Simulation summary

Compound, Symmetry, System, Functional, Result, expt.
ZnLa2P2Te, #187, +1.5% biaxial strain parallel to (0001), PET-MAD-S 1.6 (machine-learned potential), frequency of the lowest Γ-point optical mode (negative values denote imaginary frequencies) 31.13 cm⁻¹, -
2H-molybdenum ditelluride, #194, P = 0.5 GPa, DFT (LDA), volume per atom 24 A^3/atom, MoTe2 (P63/mmc) at ambient pressure: volume = 24.96 Å³/atom (diffraction)